Simulation summary

When VTaBa₃O₈ (R3m, no. 160) is calculated with DFT-HSE06, the calculated least direct gap is 5.63 eV.

We ran DFT-HSE06 on CaSiN2 (P41212) and found that its calculated least direct gap is 4.45 eV. Measurements on CaSiN2 (Pbca) find an optical gap of 4.5 eV (at an unstated temperature, by diffuse reflectance).

When Be₂CaN₂ (I4/mcm, no. 140) is calculated with r2SCANh, the calculated least direct gap is 3.73 eV, the density is 2.74 g/cm³ and the energy above competing phases is -95 meV/atom.

We ran DFT-r2SCAN on AgCrRb₂H₆ (P-3m1, no. 164) and found that its calculated least direct gap is 2.43 eV.